monoclinic ScAlGe2O7 (C2, #5) by MACE-MPA-0+D3(BJ) (machine-learned potential) => average volume per atom 11.5 Å3/atom
tetragonal vanadium monoboride (VB) (I41/amd, #141) by r²SCAN => average volume per atom 9.0 Å3/atom; vs experiment: VB (Cmcm): volume = 9.16 Å³/atom (295 K, diffraction)
tetragonal Ta3Si (I4/mmm, #139) by SevenNet-0 (machine-learned potential) => average volume per atom 17.0 Å3/atom
tetragonal hafnium silicate (HfSiO4) (I41/amd, #141), under biaxial strain of +3% in the (001) plane by PBEsol => average volume per atom 11.2 Å3/atom; vs experiment: unstrained HfSiO4 (I41/amd): volume = 10.73 Å³/atom (diffraction)
tetragonal Ca2Sb (P4/nmm, #129) by r2SCAN+SOC => average volume per atom 31.4 Å3/atom; vs experiment: Ca2Sb (I4mm): volume = 30.04 Å³/atom (diffraction)
triclinic ordered ZnSi0.75Ge0.25N2 (P1, #1) by PBEsol => average volume per atom 10.5 Å3/atom
tetragonal InHfSc2C (P4/mmm, #123), +1.5% [110] uniaxial strain by HISS+SOC => average volume per atom 18.5 Å3/atom
orthorhombic ordered GaAs0.25Sb0.75 (Pmm2, #25) by rMS-RPBEl => average volume per atom 27.9 Å3/atom
trigonal silver aluminum sulfide (AgAlS2) (P3m1, #156) by LDA => average volume per atom 17.4 Å3/atom; vs experiment: volume = 18.14 Å³/atom (diffraction)
tetragonal ZnAu2Cl4 (I-42m, #121) by HISS+SOC => average volume per atom 28.0 Å3/atom
tetragonal Ba2SeH2 (I4/mmm, #139) by WC => average volume per atom 23.4 Å3/atom
rhombohedral Cu2Ni3 (R-3m, #166), external pressure of 8 GPa by PBEsol => average volume per atom 10.3 Å3/atom
Ir2CoCuAl4 (C222) by PBEsol => average volume per atom 13.1 Å3/atom
hcp Sr (P63/mmc) by BLYP (remark: doubtful: the pseudopotential, basis or grid may have caused an error) => average volume per atom 51.4 Å3/atom; vs experiment: Sr (Fm-3m): volume = 56.32 Å³/atom (diffraction)
triclinic InZn3AgO5 (P1, #1) by r²SCAN => average volume per atom 13.4 Å3/atom
trigonal Sn2GeSTe2 (P3m1, #156) by r²SCAN => average volume per atom 28.8 Å3/atom